First-principles data

We ran r2SCAN0 on Tl₂MnCl₅Br (I4mm) (using the Cs₂MnCl₅Br cell parameters) and found that its theoretical band gap is 2.5 eV.
When Ba₂LuPO₆ (Fm-3m) (+1.6% (001) biaxial strain) is calculated with hybrid DFT (HSE06), the theoretical band gap is 6.1 eV.
When Mg₂MnI₆ (C2/m) is calculated with DSH, the theoretical band gap is 4.7 eV.
When NaAlSnTe4 (I-4) is calculated with hybrid DFT (HSE06), the theoretical band gap is 2.0 eV.
We ran DFT (LDA) on VPtAl (F-43m) (using the TaPtAl cell parameters) and found that its theoretical band gap is 0.0 eV.
Experiment gives CuAlBr4 (P-42c) an optical gap of 4.39 eV (powder, diffuse reflectance onset). We ran MS-PBEl on CuAlBr₄ (I-4) and found that its theoretical band gap is 2.9 eV.
When Cs₂CaH₄ (I4/mmm) is calculated with WC, the theoretical band gap is 2.8 eV.
We ran hybrid DFT (HSE06) on LaAgPdAu (Pmmm) (using the LaRhPdAu cell parameters) and found that its theoretical band gap is 0.0 eV.
When Sc₃YAl₈ (P3m1) is calculated with r2SCAN+SOC, the theoretical band gap is 0.0 eV.
We ran DFT (r2SCAN) on Ba₂La₂AgAuSe₂Te₄ (Amm2) and found that its theoretical band gap is 1.2 eV.
When MgThI4Br2 (C2/m) is calculated with HSE06+D3(BJ), the theoretical band gap is 3.6 eV.
We ran WC on Pd₂Sn₃ (P-3m1) (using the Pd₂Ga₃ cell parameters) and found that its theoretical band gap is 0.0 eV.
We ran DFT (LDA) on CdZn2Te3 (Cc) (+1.5% biaxial strain in the (001) plane, other dimensions held) and found that its theoretical band gap is 0.6 eV.
We ran GW (G₀W₀@r2SCAN) on Ca₂In₃GaTe₈ (Pm) (+3.6% (010) biaxial strain) and found that its theoretical band gap is 1.7 eV.
When BaRhAu₂ (R-3m) is calculated with DFT (PBEsol), the theoretical band gap is 0.0 eV.
In the lab, unstrained Ti2InC (P63/mmc) shows a band gap of 0 eV (a metal, no gap). When Ti₂InC MAX phase (uniaxial strain ∥ [0001]: -2.25%, transverse dimensions constant) is calculated with hybrid DFT (HSE06), the theoretical band gap is 0.0 eV.
When In₄S₄TeSe (C2/m) is calculated with DFT (LDA), the theoretical band gap is 0.0 eV.
When AuHg₂BSe₄ (I-4) is calculated with hybrid DFT (HSE06), the theoretical band gap is 0.2 eV.
We ran HSEsol on WIr₇ (Fm-3m) and found that its theoretical band gap is 0.0 eV.
We ran HSEsol on Sn₂WMoS₈ (P3m1) and found that its theoretical band gap is 0.2 eV.
We ran DFT (PBEsol) on TiPd₂ (I4/mmm) (+1% [100] uniaxial strain) and found that its theoretical band gap is 0.0 eV.
When BiSb3S4Br4 (P1) is calculated with DFT (LDA), the theoretical band gap is 1.2 eV.
In experiments on BaS2 (C2/c), the band gap is 2.72 eV (nanostructure, diffuse reflectance). When BaS2 (I4/mmm) is calculated with HSE06@PBE, the theoretical band gap is 2.2 eV.
When In₆P₃AsSb₂ (P3m1) is calculated with AK13 (remark: doubtful: so small a gap may close between the k-points), the theoretical band gap is 0.1 eV.
When TaSi₃C₄ (R3m) is calculated with DFT (LDA), the theoretical band gap is 0.0 eV.
When Ba₂RuBO₆ (Fm-3m) is calculated with rSCAN (remark: not the ground state), the theoretical band gap is 0.3 eV.
We ran DFT (r2SCAN) on Co2AlGe2 (P-3m1) (-1% biaxial strain in the (0001) plane) and found that its theoretical band gap is 0.0 eV.
When Cs₂MgPbSe₂S₂ (C2) is calculated with hybrid DFT (HSE06), the theoretical band gap is 2.3 eV.
When Ga₂AlB₂P₅ (R3m) is calculated with HISS, the theoretical band gap is 1.7 eV.
In experiments on unstrained ZnSiAs2 (chalcopyrite, I-42d), the band gap is 1.7 eV (298 K). We ran SCAN on ZnSiAs₂ (R3m) (-2% (11-20) biaxial strain) and found that its theoretical band gap is 0.0 eV.
We ran WC on GaAlB₂N₄ (Cm) (-0.8% (100) biaxial strain) and found that its theoretical band gap is 3.9 eV.
When ordered Cd₀.₅Zn₀.₅S (R3m) (-0.8% [0001] uniaxial strain) is calculated with hybrid DFT (HSE06), the theoretical band gap is 2.5 eV.